{"compound": "YbNaS2", "space_group": "#166", "system": "r²SCAN-relaxed geometry", "method": "PBEsol with Hubbard-I f levels", "calculated band gap [eV]": 2.20, "experiment": "band gap = 2.7 eV (optical absorption)"}
{"compound": "orthorhombic zinc monoantimonide", "space_group": "#61", "method": "PBE+D3", "calculated band gap [eV]": 0.00, "experiment": "band gap = 0.5 eV (298 K)"}